Calculated properties

At the DFT (PBE) level, hcp Zn (P63/mmc) shows a crystal density of 7.088 g/cm3, an average nearest-neighbor distance of 2.638 Å, a lattice constant a of 2.638 Å, a c-axis lattice parameter of 5.085 Å and an average nearest-neighbor distance at the 12-coordinate Zn site of 2.801 Å. Experiment gives it a density of 7130 kg/m³ (293 K) and a = 2.659, c = 4.935 Å (η, hexagonal).

According to DFT (r2SCAN), O2TeY2 (I4/mmm, tetragonal) (biaxial ε_∥ = +1%, (001) plane) has a theoretical band gap of 1.44 eV.

At the DFT (LDA) level, Mg2SSe (P-4m2, tetragonal) (remark: without LO-TO splitting) shows a highest optical phonon frequency at Γ of 332 1/cm.

According to DFT (r2SCAN), Nb4CN3 (Cmmm) has a mean atomic volume of 10.9 A^3/atom.

At the PBEsol+D3(BJ)-ATM level, O8Si3Ti (P-4m2, tetragonal) (under uniaxial strain of +1% in the [001] direction) (remark: doubtful) shows a hole conductivity effective mass (directional harmonic mean) of 1.530 mₑ.

According to PET-OMat-S (machine-learned potential), hexagonal diamond Sn (biaxial ε_∥ = -3%, (11-20) plane) (remark: without LO-TO splitting) has a highest optical phonon frequency at Γ of 191 1/cm. Measurements on unstrained Sn (beta-Sn, body-centred tetragonal, I41/amd) find a highest zone-centre phonon of 125.1 cm⁻¹ (300 K, Raman scattering).

At the DFT (LDA) level, BiKO6Sn2 (Amm2, orthorhombic) (under uniaxial strain of +2% in the [010] direction) shows a theoretical band gap of 0.49 eV.

According to DFT (PBE), Au2CuSb2 (I4/mmm, tetragonal) has an enthalpy of formation of 0.27 eV/atom.

According to vdW-DF-cx, LaNbO3 (Pm-3m) has a lowest q = 0 optical phonon frequency ν_opt (minus sign if imaginary) of -33.00 1/cm.

According to HSE06@PBE, Al3GaN4 (Pm, monoclinic) has a theoretical lowest direct band-gap energy E_dir of 4.905 eV. Experimentally, Al0.75Ga0.25N (alloy, wurtzite, P63mc) has a band gap of 5.25 eV (film, 300 K, deep-UV photoluminescence).

According to DFT (r2SCAN), CuHg2Zr (F-43m, cubic) has a lattice constant a of 6.693 Å, a crystal density of 12.32 g/cm3, an average nearest-neighbor distance of 2.898 Å, a shortest bond length from Zr to its first coordination sphere of 2.898 Å and a longest center-to-vertex distance in the Zr coordination polyhedron of 2.898 Å. Experimentally, it has a = 6.96 Å (diffraction).

According to DFT (PBEsol), ClLi4P (R-3m, rhombohedral) (remark: doubtful) has a hole conductivity effective mass (directional harmonic mean) of 0.472 mₑ.